PBEsol run on ordered In1.5Al0.5AuSb3 (space group C222) finished: density of states N(E) averaged over approximately EF ± 0.4 eV = 0.460 states/eV per atom
PBE+rVV10L run on HfOs2 Laves phase, +1.5% axial strain in the [11-20] direction finished: density of states N(E) averaged over approximately EF ± 0.4 eV = 0.888 states/eV per atom
LDA run on Hf3N7Zr4 (space group Immm) finished: density of states N(E) averaged over approximately EF ± 0.4 eV = 0.317 states/eV per atom
revPBE run on C4Si3Ta (space group P3m1) finished: density of states N(E) averaged over approximately EF ± 0.4 eV = 0.152 states/eV per atom
PBE run on C2N5Ti5V2 (space group R3m), (0001) plane strained biaxially by +3% finished: density of states N(E) averaged over approximately EF ± 0.4 eV = 0.485 states/eV per atom, E_strain = 27.65 meV/atom, avg. in-plane stress (+ = tension) = 15.23 GPa
PBE run on AlC2Ti3 (space group P6_3/mmc), +3% axial strain in the [11-20] direction finished: density of states N(E) averaged over approximately EF ± 0.4 eV = 0.327 states/eV per atom, E_strain = 10.89 meV/atom, axial stress under uniaxial loading (tensile positive) = 9.003 GPa
PBEsol run on YFe3 (space group R-3m), +1.5% uniaxial strain along [0001], other dimensions held finished: density of states N(E) averaged over approximately EF ± 0.4 eV = 1.041 states/eV per atom, spin polarization near the Fermi level = -11.40 %, maximum local spin moment = 2.021 μB, E_strain = 2.519 meV/atom, axial stress under uniaxial loading (tensile positive) = 3.431 GPa [measured: unstrained YFe3 (R-3m): ordered moment = 1.77 μB (polycrystal, for Fe, 2 K, mean over Fe sites)]
LDA run on MgO2Sn (space group P3m1) finished: density of states N(E) averaged over approximately EF ± 0.4 eV = 0.115 states/eV per atom
r2SCAN run on C6TaV4W (space group P-6), (0001) plane strained biaxially by +1.6% finished: density of states N(E) averaged over approximately EF ± 0.4 eV = 0.841 states/eV per atom, E_strain = 9.486 meV/atom, avg. in-plane stress (+ = tension) = 9.323 GPa
PBE run on CNb2 (space group Pnma), -0.8% axial strain in the [010] direction finished: density of states N(E) averaged over approximately EF ± 0.4 eV = 0.425 states/eV per atom
BLYP run on Mg14AlSb (space group P-6m2), -1.2% biaxial strain in the (10-10) plane finished: density of states N(E) averaged over approximately EF ± 0.4 eV = 0.388 states/eV per atom, avg. in-plane stress (+ = tension) = -0.654 GPa
PBE run on WFe2B3 (space group C2/m) finished: density of states N(E) averaged over approximately EF ± 0.4 eV = 0.659 states/eV per atom, spin polarization near the Fermi level = -23.90 %, maximum local spin moment = 1.514 μB, energy relative to the Amm2 ordering = 15.10 meV/atom
PBE run on InLiO (space group C2/m) finished: density of states N(E) averaged over approximately EF ± 0.4 eV = 0.137 states/eV per atom
r2SCAN run on TiTa5Ru6 (space group P2/m), -3% biaxial strain in the (010) plane finished: density of states N(E) averaged over approximately EF ± 0.4 eV = 0.559 states/eV per atom, E_strain = 39.89 meV/atom, avg. in-plane stress (+ = tension) = -14.27 GPa
r2SCAN run on In3Te4 (space group Fd-3m) finished: density of states N(E) averaged over approximately EF ± 0.4 eV = 0.323 states/eV per atom
rev-vdW-DF2 run on Mo2ReS8Ta (space group Pmm2), (010) plane strained biaxially by -1.5% finished: density of states N(E) averaged over approximately EF ± 0.4 eV = 0.433 states/eV per atom, E_strain = 6.572 meV/atom, avg. in-plane stress (+ = tension) = -3.578 GPa
LAK run on CaMg4Ta (space group P-6m2), constrained to the CaMg4Hf lattice finished: density of states N(E) averaged over approximately EF ± 0.4 eV = 0.724 states/eV per atom
TPSS run on ReS2Se2W (space group Pm) finished: density of states N(E) averaged over approximately EF ± 0.4 eV = 0.178 states/eV per atom
r2SCAN+SOC run on C14 Laves phase BaMg2 finished: density of states N(E) averaged over approximately EF ± 0.4 eV = 0.747 states/eV per atom
SCAN run on Co2La3 (space group R-3) finished: density of states N(E) averaged over approximately EF ± 0.4 eV = 0.993 states/eV per atom
LDA run on AgAl5 (space group Pmmn), external pressure of 1.5 GPa finished: density of states N(E) averaged over approximately EF ± 0.4 eV = 0.393 states/eV per atom
LDA run on Nb3ReS4Se4 (space group P3m1), (0001) plane strained biaxially by +2% (remark: doubtful) finished: density of states N(E) averaged over approximately EF ± 0.4 eV = 0.665 states/eV per atom
LDA run on ordered NbW0.5Mo0.5S4 (space group Cm), (100) plane strained biaxially by -3.6% (remark: doubtful) finished: density of states N(E) averaged over approximately EF ± 0.4 eV = 0.450 states/eV per atom
LDA run on ordered WReS2Te0.5Se1.5 (space group Pm), external pressure of 2 GPa finished: density of states N(E) averaged over approximately EF ± 0.4 eV = 0.387 states/eV per atom